TiTa (space group Cmmm), +3% uniaxial strain along [100], other dimensions held; PBEsol; ⟨d_NN⟩: 2.834 Å; shortest Ta–neighbor distance in the first coordination shell: 2.834 Å; distance from Ta to its farthest first-shell neighbor: 2.834 Å
tetragonal HfZr₃O₈ (space group P4̄m2, no. 115), (001) biaxial strain, ε = +1.5%; MACE-MPA-0+D3(BJ) (machine-learned potential); mean atomic volume: 11.7 A^3/atom
Cd2TeSe (space group Cm); bond-order (force field); mean atomic volume: 30.6 A^3/atom
Na2LiAg2F5 (space group Imm2), at 9 GPa; PBEsol; computed band gap E_g: 0.65 eV
trigonal GaAlNP (space group P3m1, no. 156), (0001) biaxial strain, ε = +1%; PBEsol; lattice strain perpendicular to the (0001) planes: -0.551 %
MgO (space group F-43m); HSE06@PBE; computed band gap E_g: 5.26 eV; vs expt.: MgO (phase not stated): band gap 7.8 eV (bulk value, approximate)
tetragonal perovskite PbTiO₃; PBE; isotropic shear modulus μ (Hill approximation): 38.31 GPa; E_VRH: 95.83 GPa; C11: 174.9 GPa; C12: 80.93 GPa; C13: 47.33 GPa; vs expt.: Young's modulus 81 GPa (298 K), C11 235 GPa (perovskite, 300 K, Brillouin scattering), C12 101 GPa (Brillouin scattering), C13 70 GPa (tetragonal)
MgPb4S3Se2 (space group Cm), +3% shear strain between [001] and [010]; mBJ; hole conductivity effective mass (directional harmonic mean): 0.275 m_e
rhombohedral ScNbPSe₂ (space group R3m, no. 160); PET-OMat-S (machine-learned potential) (remark: doubtful: it includes the strain energy of another functional's geometry); E_form: -1.07 eV per atom
monoclinic Mo₄SSe₇ (space group Cm, no. 8), (100) biaxial strain, ε = +1.6%; GFN1-xTB (tight binding); computed minimum vertical band gap: 0.945 eV
TiO₂(B), uniaxial strain ε = -3% along [010]; GFN1-xTB (tight binding); hole conductivity effective mass (directional harmonic mean): 2.817 m_e; energy relative to the unstrained structure: 5.553 meV per atom; uniaxial tensile stress (negative in compression): -5.727 GPa; vs expt.: unstrained TiO2 (anatase, I41/amd): hole mass 0.8 m_e
W2S3Se (space group P3m1), +2% uniaxial strain along [11-20]; LDA; energy relative to the unstrained structure: 4.937 meV per atom; uniaxial tensile stress (negative in compression): 4.357 GPa
SC16 GaAs (space group Pa3̄, no. 205); GFN1-xTB (tight binding); mean atomic volume: 22.1 A^3/atom; vs expt.: GaAs (F-43m): volume 22.59 Å³/atom (diffraction)
α-Ga₂O₃, (0001) biaxial strain, ε = -1.6%; MACE-MPA-0 (machine-learned potential); mean atomic volume: 9.8 A^3/atom; vs expt.: unstrained Ga2O3 (C2/m): volume 10.44 Å³/atom (273 K, diffraction)
3R-MoSSe, uniaxial strain ε = +2% along [112̄0]; GFN1-xTB (tight binding) (remark: without LO-TO splitting); ω_max(Γ): 360 cm-1; vs expt.: MoSSe (Janus 2H-type monolayer, P3m1): highest zone-centre phonon 441 cm⁻¹ (monolayer, 298 K, Raman)
trigonal Ga₅SbP₆ (space group P3m1, no. 156); PET-OMat-S (machine-learned potential); mean atomic volume: 22.4 A^3/atom